First-principles data

| Formula | Space group | System | Method | Volume [Å³ per atom] | experiment |
|---|---|---|---|---|---|
| rhenium cobalt phosphide ReCoP | Pnma | - | r2SCAN | 11.7 | - |
| ZrRhAs | Pnma | - | r2SCAN | 16.5 | - |
| thiogallate-type cadmium aluminum selenide | - | - | r2SCAN | 26.1 | volume = 25.20 Å³/atom (diffraction) |
| Na2SiTeO6 | P-1 | - | r2SCAN | 11.4 | - |
| lithium magnesium germanate | Pnma | - | r2SCAN | 10.8 | - |
| barium nickel phosphide BaNi2P2 | I4/mmm | - | PBE | 18.6 | - |
| Ba3PN | Pnma | - | r2SCAN+rVV10 | 28.7 | - |
| antiperovskite RhMn3N | - | - | r2SCAN | 12.1 | volume = 12.21 Å³/atom (diffraction) |
| gadolinium lutetium aluminum oxide GdLuAl2O6 | Pmn2_1 | - | r2SCAN | 10.2 | - |
| Ge3WN6 | P-31m | no spin | r2SCAN+rVV10 | 11.9 | - |
| potassium sodium aluminum oxide K4NaAlO4 | I-4 | - | PBE | 18.4 | - |
| tetragonal bismuth(III) oxybromide | - | - | HSE06+D3 | 20.0 | volume = 20.64 Å³/atom (diffraction) |
| lithium bismuth oxide LiBiO2 | P-3m1 | - | r2SCAN+rVV10 | 13.8 | LiBiO2 (Ibam): volume = 14.51 Å³/atom (diffraction) |
| yttrium silicide Y5Si3 | P6_3/mcm | - | PBE | 24.7 | - |
| SrNi4Ga2 intermetallic | P4_2/mnm | - | r2SCAN | 14.8 | - |
| ilmenite-type potassium metaantimonate | - | - | r2SCAN | 15.4 | volume = 15.11 Å³/atom (diffraction) |
| ordered Na2Mg0.5Hg0.5F4 | Immm | - | r2SCAN+rVV10 | 14.1 | - |
| Pt2CuGa | P4/mmm | - | r2SCAN | 14.0 | - |
| Y2B2Cl | P-6m2 | - | PBE | 15.7 | - |
| USiS | P4/nmm | - | r2SCAN | 20.3 | volume = 19.59 Å³/atom (diffraction) |
| Ca12MgO13 | R-3 | - | r2SCAN+rVV10 | 13.3 | - |
| erbium nickel iodide Er2Ni2I | P6_3/mmc | - | r2SCAN | 22.5 | - |
| zircon-type calcium chromate(VI) | - | - | r2SCAN | 13.6 | volume = 13.89 Å³/atom (diffraction) |
| hafnium lead carbide Hf9Pb4C6 | R-3m | - | r2SCAN+rVV10 | 16.8 | - |
| calcium rhodium silicide CaRhSi | P2_13 | - | r2SCAN | 20.9 | - |
| lithium gallium oxide LiGa3O5 | C2/m | - | r2SCAN | 9.8 | - |
| ScMg2 | Cmmm | - | r2SCAN | 23.0 | - |
| magnesium nickel antimonide MgNi6Sb | Fm-3m | - | r2SCAN | 12.1 | - |
| rhodium iridium oxide RhIrO3 | P2_1/c | - | r2SCAN | 10.3 | - |
| Be2Li4CO2 | P-3m1 | - | r2SCAN | 7.5 | - |
| Heusler PbMnRh2 | - | - | r2SCAN | 16.1 | volume = 15.87 Å³/atom (diffraction) |
| ω-tungsten diboride | - | - | r2SCAN | 9.1 | volume = 8.91 Å³/atom (diffraction) |